## Ca2MgGa3 (R-3m)
PET-MAD-S 1.6 (machine-learned potential) results
minimum optical phonon frequency ω_min at the Γ point (imaginary modes negative): 71.83 cm-1

## NaCl-type MgSe, -1.2% uniaxial deformation along [001]
DD-r²SCANH results
calculated electronic band gap: 3.20 eV
experimental value: unstrained MgSe (zinc blende, F-43m): band gap = 4.05 eV (300 K)

## tetragonal PtIr2Ti3 (P4/mmm, no. 123), +1.2% isotropic strain within the (001) plane
hybrid DFT (HSE06) results
minimum optical phonon frequency ω_min at the Γ point (imaginary modes negative): 56.59 cm-1

## orthorhombic ordered Mg0.25Cd0.75F2 (Immm, no. 71)
TM results
volume: 14.2 Å³/atom

## orthorhombic Al3PtRu2 (Cmmm, no. 65)
PET-OMat-S (machine-learned potential) results
remark: without LO-TO splitting
highest phonon wavenumber at q = 0 (without LO–TO splitting): 340 cm-1

## monoclinic ZrHf3N4Se2 (Cm, no. 8)
hybrid DFT (HSE06) results
E_form: -1.78 eV atom⁻¹

## InGa2As3 (C2/m), on the lattice of InGa2P3
DFT (r2SCAN) results
calculated electronic band gap: 0.26 eV

## cubic GaTi6Si (Pm-3, no. 200)
PET-OMat-S (machine-learned potential) results
minimum optical phonon frequency ω_min at the Γ point (imaginary modes negative): 145.9 cm-1

## rhombohedral ordered In0.25Ga0.75N (R3m, no. 160)
CAM-B3LYP results
volume: 12.3 Å³/atom

## tetragonal ordered Ga0.2Sc0.8N (I4/m, no. 87)
DFT (r2SCAN) results
Debye characteristic temperature from elastic data: 814.8 K

## monoclinic Nb2Ca3O8 (C2/m, no. 12)
DFT (PBEsol) results
relative permittivity ε_r (electronic contribution, averaged over directions): 3.743
long-wavelength refractive index n_∞ averaged over polarisation directions: 1.935

## orthorhombic ordered Si0.5Sn0.5 (Imm2, no. 44), external pressure of 1 GPa
revTPSS results
calculated electronic band gap: 0.00 eV

## tetragonal AlYO2S (P4mm, no. 99)
LAK results
conduction-band effective mass: 0.53 m0

## rhombohedral GaScSb2Te6 (R3m, no. 160)
DFT (LDA) results
calculated electronic band gap: 0.00 eV

## orthorhombic Ca3GeO (Imma, no. 74), (001) plane strained biaxially by +2.25%, remaining dimensions unchanged
TASK results
calculated electronic band gap: 0.91 eV
experimental value: Ca3GeO (Imma): optical gap = 0.8 eV (from a Tauc plot for a direct gap, at room temperature, by diffuse reflectance, on a pressed powder)

## monoclinic Zn2Mg2TeS3 (Cm, no. 8)
DFT (PBEsol) results
remark: without LO-TO splitting
highest phonon wavenumber at q = 0 (without LO–TO splitting): 368 cm-1

## tetragonal Al2Cu2PtIrZr2 (P-4m2, no. 115)
HISS results
average DOS within approximately ±0.2 eV of the Fermi level: 0.436 states/eV per atom

## tetragonal Nb2HfN (P4/nmm, no. 129), +3% isotropic strain within the (001) plane
DFT (r2SCAN) results
remark: doubtful
minimum first-shell distance around N: 2.129 Å

## monoclinic AgCsAsCl6 (C2, no. 5)
SevenNet-l3i5 (machine-learned potential) results
remark: without LO-TO splitting
highest phonon wavenumber at q = 0 (without LO–TO splitting): 278 cm-1

## tetragonal TaCaNO2 (P4mm, no. 99)
DFT (LDA) results
conduction-band effective mass: 0.50 m0

## orthorhombic Zr2BC (Amm2, no. 38)
hybrid DFT (HSE06) results
transverse wave speed c_T in a polycrystalline solid: 4.879 km s⁻¹
Debye characteristic temperature from elastic data: 689.2 K

## InGa4P4Sb (Cm)
GW (G₀W₀@r²SCAN) results
calculated electronic band gap: 1.62 eV

## tetragonal Ga2AsBi (I-42d, no. 122)
hybrid DFT (HSE06) results
bulk modulus B: 55 GPa

## Ni3CuAl4 (P4/mmm)
DFT (LDA) results
average DOS within approximately ±0.2 eV of the Fermi level: 0.310 states/eV per atom

## trigonal LaRbSe2 (P-3m1, no. 164)
DFT (r2SCAN) results
E_form: -2.06 eV atom⁻¹

## LiTaN2 (I-42d), on the lattice of LiVN2
DFT (PBEsol) results
calculated electronic band gap: 1.92 eV

## tetragonal AlFeGe (P4/nmm, no. 129)
hybrid DFT (HSE06) results
E_form: 0.13 eV atom⁻¹

## monoclinic InSc2Te2S2 (C2/m, no. 12)
DFT (LDA) results
remark: doubtful: it includes the strain energy of another functional's geometry
E_form: -1.24 eV atom⁻¹

## HfRu3B (Pm-3m)
DFT (LDA) results
volume: 13.3 Å³/atom

## YScIn2N4 (P2/m), +2.4% biaxial strain in the (001) plane
optB86b-vdW results
calculated electronic band gap: 1.41 eV

## Mg2Ir3Zn3 (Amm2)
PET-MAD-S 1.6 (machine-learned potential) results
E_form: -0.33 eV atom⁻¹

## WRuCoNi (Pmmm)
r²SCAN+rVV10 results
volume: 12.4 Å³/atom